Simulation summary

formula; symmetry; system; method; remark; result; observed
tetragonal AuAl; #129; neutral gold vacancy defect (Vac_Au), 32-atom supercell; DFT-r2SCAN; -; density of states within about 0.4 eV of the Fermi level 0.250 states/eV per atom; -
TiRhCu2; P4/mmm; neutral Rh-on-Ti antisite, 32-atom cell; WC; -; density of states within about 0.4 eV of the Fermi level 0.840 states/eV per atom; -
monoclinic Mg3ZnIn; #12; neutral magnesium vacancy defect (Vac_Mg) (next to 3 In, 7 Mg and 3 Zn), 30-atom supercell; DFT (LDA); -; density of states within about 0.4 eV of the Fermi level 0.377 states/eV per atom; -
trigonal Pt4SSe5Te2; #156; chlorine substituting for selenium (Cl_Se) (site 1 of 5), sublattice concentration 1/15; OFR2; -; density of states within about 0.4 eV of the Fermi level 0.332 states/eV per atom; -
Mg4SnSb; P4/mmm; neutral Sb vacancy, 48-atom cell; DFT-PBEsol; doubtful; density of states within about 0.4 eV of the Fermi level 0.347 states/eV per atom; -
tetragonal ordered Sn0.1Ge0.9; #119; bismuth substituting for tin (Bi_Sn), sublattice concentration 1/5; BLYP; -; density of states within about 0.4 eV of the Fermi level 0.134 states/eV per atom; -
orthorhombic Cr3GeC; #63; neutral carbon-on-germanium antisite (C_Ge), 30-atom supercell; DFT-r2SCAN; doubtful; "density of states within about 0.4 eV of the Fermi level 0.678 states/eV per atom; spin polarisation near the Fermi level 21.09 %; net spin moment of the cell 21.71 μB; largest spin moment on one atom 2.187 μB"; -
orthorhombic LaPd2ZnHg; #22; -; r2SCAN+SOC; -; density of states within about 0.4 eV of the Fermi level 0.492 states/eV per atom; -
trigonal Au4In3Sb3; #156; neutral gold vacancy defect (Vac_Au) (site 4 of 4), 30-atom supercell; r2SCAN-L; -; density of states within about 0.4 eV of the Fermi level 0.382 states/eV per atom; -
AlB2-type NbB2; -; ruthenium substituting for niobium (Ru_Nb), x_Ru = 25%; DFT-r2SCAN; -; density of states within about 0.4 eV of the Fermi level 0.303 states/eV per atom; -
B2 VRu; -; tungsten substituting for vanadium (W_V), sublattice concentration 1/16; DFT-HSE06; -; density of states within about 0.4 eV of the Fermi level 0.857 states/eV per atom; -
A15 Mo3Pt; #223; palladium substituting for molybdenum (Pd_Mo), x_Pd = 4.17%; DFT-PBEsol; doubtful; density of states within about 0.4 eV of the Fermi level 0.934 states/eV per atom; -
fluorite-type PtSn2; #225; lead substituting for platinum (Pb_Pt), sublattice concentration 1/8; DFT (LDA); doubtful; density of states within about 0.4 eV of the Fermi level 0.516 states/eV per atom; -
triclinic In5AlN5As; #1; gallium substituting for indium (Ga_In) (site 3 of 5), sublattice concentration 1/10; DFT-PBEsol; -; density of states within about 0.4 eV of the Fermi level 0.076 states/eV per atom; -
hexagonal Sc4GaC2Bi; #187; -; DFT-PBEsol; -; density of states within about 0.4 eV of the Fermi level 0.433 states/eV per atom; -
La6BiSb3Te2; P-1; -; MS-B86bl; -; density of states within about 0.4 eV of the Fermi level 0.376 states/eV per atom; -
4H(b)-TaSe2; -; phosphorus substituting for selenium (P_Se) (site 1 of 2), sublattice concentration 1/24; rev-vdW-DF2; -; density of states within about 0.4 eV of the Fermi level 0.546 states/eV per atom; -
monoclinic Hf5TiN6; #10; -; DFT (LDA); -; density of states within about 0.4 eV of the Fermi level 0.333 states/eV per atom; -
cubic ZnCuCr4Se8; #216; -; DFT-PBEsol; -; "density of states within about 0.4 eV of the Fermi level 0.289 states/eV per atom; spin polarisation near the Fermi level 76.02 %; largest spin moment on one atom 2.667 μB; energy of mixing from CuCr2Se4 and ZnCr2Se4 in the Fd-3m structure 4.820 meV/atom"; Cu0.5Zn0.5Cr2Se4 (alloy, Fd-3m): ordered moment 2.49 μB (for Cr, low-temperature neutron diffraction)
tetragonal Ca6As3O2; #139; neutral calcium interstitial (Ca_i), 33-atom supercell; r2SCAN+SOC; -; density of states within about 0.4 eV of the Fermi level 0.357 states/eV per atom; -
Zr4NbCN4; R-3m; neutral Zr vacancy (next to 6 N), 30-atom cell; HSE12; -; density of states within about 0.4 eV of the Fermi level 0.172 states/eV per atom; -
ScCo4Zn; F-43m; Mg substituting for Zn, 1 in 4; BEEF-vdW; -; "density of states within about 0.4 eV of the Fermi level 1.101 states/eV per atom; spin polarisation near the Fermi level -61.60 %; net spin moment of the cell 18.84 μB; largest spin moment on one atom 1.359 μB"; -
tetragonal SrY3Zn4; #123; -; r2SCAN+rVV10; -; density of states within about 0.4 eV of the Fermi level 0.700 states/eV per atom; -
Ba2Au3CuAs4; C222; -; OFR2; -; density of states within about 0.4 eV of the Fermi level 0.368 states/eV per atom; -
monoclinic PtCuZn3; #15; gold substituting for copper (Au_Cu), sublattice concentration 1/6; vdW-DF2; -; density of states within about 0.4 eV of the Fermi level 0.287 states/eV per atom; -
rhombohedral AlSnS2; #166; neutral sulfur vacancy defect (Vac_S), 28-atom supercell; DFT-PBEsol; -; density of states within about 0.4 eV of the Fermi level 0.132 states/eV per atom; -
tetragonal MoCoNi2Si5; #119; titanium substituting for molybdenum (Ti_Mo), sublattice concentration 1/5; DFT-r2SCAN; -; density of states within about 0.4 eV of the Fermi level 0.373 states/eV per atom; -
trigonal Ni2SbTe3; #164; manganese substituting for nickel (Mn_Ni) (next to 6 Te), sublattice concentration 1/12; DFT-r2SCAN; -; "density of states within about 0.4 eV of the Fermi level 0.472 states/eV per atom; spin polarisation near the Fermi level 6.43 %; net spin moment of the cell 4.225 μB; largest spin moment on one atom 4.067 μB"; -
tetragonal Ti5AgAl4; #123; -; DFT-PBEsol; -; density of states within about 0.4 eV of the Fermi level 0.915 states/eV per atom; -
Hf3Zr3CN3; P1; neutral Hf-on-Zr antisite (next to 2 C and 4 N), 30-atom cell; DFT-HSE06; -; density of states within about 0.4 eV of the Fermi level 0.396 states/eV per atom; -
tetragonal Ba2CuGa7; #99; neutral gallium vacancy defect (Vac_Ga) (site 3 of 5), 30-atom supercell; r2SCAN+SOC; -; density of states within about 0.4 eV of the Fermi level 0.376 states/eV per atom; -
CaIr2Ge2; I4/mmm; Pt substituting for Ir, 1 in 10; DFT-PBEsol; -; density of states within about 0.4 eV of the Fermi level 0.307 states/eV per atom; -